First-principles data

HSE06 predicts that BiSb2As5Te6 (space group Pm, #6) has a volume of 29 Å³ per atom.
HSE06 predicts that zirconium substituting for hafnium (ZrHf) in L21 HfNi2Al (1 of 8 replaced) has a DOS near EF (about ±0.4 eV) of 0.502 states/eV per atom.
vdW-DF predicts that Si substituting for Al (9-fold site) in CoAgAl3 (space group P3m1) (1 in 27) has a DOS near EF (about ±0.4 eV) of 0.288 states/eV per atom.
r²SCAN+D3(BJ)-ATM predicts that a neutral indium vacancy defect (VIn) (site 1 of 2) in Y3Sc2In3N8 (space group C2/m, #12) (supercell size: 32 atoms) has a total magnetization of the cell of 2.917 μ_B and a maximum local spin moment of 0.443 μ_B.
HISS predicts that the (001) surface plane of Sc3GeTe2 (space group Fddd, #70) (film thickness 12.0 Å) has a WF of 3.6 eV.
PBEsol predicts that the (101) surface plane of VPt3Zn2 (space group P4/mmm, #123) (film thickness 10.7 Å) (remark: doubtful: the cell, or its vacuum, may be too small for this result) has a specific surface energy of 2.2 J/m².
LDA predicts that the (100) surface of CaPtSiGe2 (space group I4mm) (8.7 Å film) (remark: doubtful) has a DOS near EF (about ±0.2 eV) of 0.380 states/eV per atom.
HSE06 predicts that a neutral phosphorus vacancy defect (VP) (site 2 of 4) in InAlPSb (space group Cm, #8) (supercell size: 32 atoms) (remark: doubtful: a hybrid seldom loses a moment, so this one has probably kept a false state from its start) has a calculated ε(lowest unoccupied) − ε(highest occupied) of 0.000 eV, a total magnetization of the cell of 0.000 μ_B and a maximum local spin moment of 0.000 μ_B.
MACE-MPA-0+D3(BJ) (machine-learned potential) predicts that CdTe (space group P42/mnm) has a volume of 37 Å³ per atom. In experiments on CdTe (F-43m), the volume is 34.01 Å³/atom (diffraction).
MACE-MPA-0 (machine-learned potential) gives a neutral I vacancy in K2LaO6I (space group Fm-3m) (40-atom cell, from the pure elements) an E_f of 12.2 eV.
PET-MAD-S 1.6 (machine-learned potential) predicts that SrPb3Ba2B2N6 (space group I4mm, #107) has a volume of 19 Å³ per atom.
r2SCAN gives a (010)-oriented slab of Au6Ag5Sn (t_film ≈ 9 Å, surface ∥ parent {11-20}_hex, Pd replacing the outermost Ag) a WF of 4.9 eV.
r2SCAN gives Mg2Zn2Se3Te (space group Cm, #8) an a of 13.82 Å, a b of 4.194 Å and a lattice parameter c of 7.290 Å.
PBEsol gives Ir substituting for Pd in PdTe2 (space group P-3m1) (25% Ir) a DOS near EF (about ±0.4 eV) of 0.416 states/eV per atom.
HSE06 gives neutral oxygen at an interstitial site (O_i) in InAl5As6 (space group P1, #1) (supercell size: 36 atoms) a calculated largest Eg near the Fermi energy of 2.165 eV and a calculated ε(lowest unoccupied) − ε(highest occupied) of 2.165 eV.
PBEsol predicts that Sr4Sn3Ge (space group Pmm2, #25) has a DOS near EF (about ±0.4 eV) of 0.473 states/eV per atom.
HSE06 predicts that antimony substituting for tellurium (SbTe) in Pb4S2SeTe (space group Pmm2, #25) (1 of 4 replaced) has a calculated ε(lowest unoccupied) − ε(highest occupied) of 0.000 eV.
r2SCAN predicts that a neutral Ir vacancy in Ru3Ir2Cu2Al3 (space group P-1) (30-atom cell) has a DOS near EF (about ±0.4 eV) of 0.839 states/eV per atom.
HSE06 predicts that a neutral O interstitial in Mg14GaSn (space group P4/mmm) (32-atom cell) has a DOS near EF (about ±0.4 eV) of 0.339 states/eV per atom.
PBEsol+DMFT gives niobium substituting for scandium (NbSc) in ScCo4Sb2 (space group P42/mnm, #136) (1 of 4 replaced) a long-time d-shell moment in the paramagnet (maximum over sites) of 0.598 μ_B and a maximum equal-time d-shell moment of 1.797 μ_B.
PBEsol predicts that K2SrCdBi2 (space group P-4m2) has a Voigt–Reuss–Hill shear modulus of 9.98 GPa, an aggregate Young's modulus Y (VRH) of 25.49 GPa, an enthalpy of mixing ΔH_mix from the P4/nmm end members KSrBi and KCdBi of -29.57 meV/atom, a Poisson's ratio (Hill) of 0.277, a longitudinal sound velocity vl (polycrystalline) of 2.506 km/s and a polycrystalline shear wave velocity of 1.392 km/s.
PBEsol gives MgGeN2 (space group P21/c, #14) (remark: without LO-TO splitting) a highest optical phonon frequency at Γ of 793 cm-1.
PBEsol predicts that Hf4TiC2N3 (space group Immm, #71) has a lowest Γ-point phonon frequency excluding acoustic modes (imaginary reported as negative) of 114.3 cm-1.
DD-RSH-CAM predicts that Ge2N2O (space group Cmc21, #36) has a calculated energy band gap of 5.7 eV.
sX-LDA predicts that a neutral Al vacancy in InAl2As3 (space group Cmc21) (36-atom cell) (remark: doubtful) has a total magnetization of the cell of 3 μ_B.
PBEsol gives neutral hydrogen at an interstitial site (H_i) in Cs3SO4F (space group P-43m, #215) (supercell size: 36 atoms) a total magnetization of the cell of 1 μ_B.
HSE06 gives PrAu2In (space group Fm-3m, #225) a DOS near EF (about ±0.2 eV) of 1.597 states/eV per atom, a spin polarization near the Fermi level of 78.09 % and a maximum local spin moment of 1.974 μ_B.
WC gives cadmium substituting for tantalum (CdTa) in M-type LuTaO4 (12.5% Cd-doped) a total magnetization of the cell of 3 μ_B and a maximum local spin moment of 0.657 μ_B.
HSE06 predicts that fluorine substituting for oxygen (FO) (2-fold site) in glaserite-type Rb3NaRu2O8 (1 of 24 replaced) (remark: doubtful) has a calculated largest Eg near the Fermi energy of 2.204 eV and a calculated ε(lowest unoccupied) − ε(highest occupied) of 2.204 eV.
HSE06 predicts that aluminum substituting for iron (AlFe) in MnFe (space group P-6m2, #187) (1 of 18 replaced) has an energy of substitution of -2.1 eV.
PET-OMat-S (machine-learned potential) gives the (11-20) surface of RuNi (space group P3m1) (7.9 Å film) a specific surface energy of 2.5 J/m².
r²SCAN+SOC predicts that platinum substituting for palladium (PtPd) in ScPd2Zn3 (space group P6/mmm, #191) (8.33% Pt-doped) has a DOS near EF (about ±0.4 eV) of 0.512 states/eV per atom.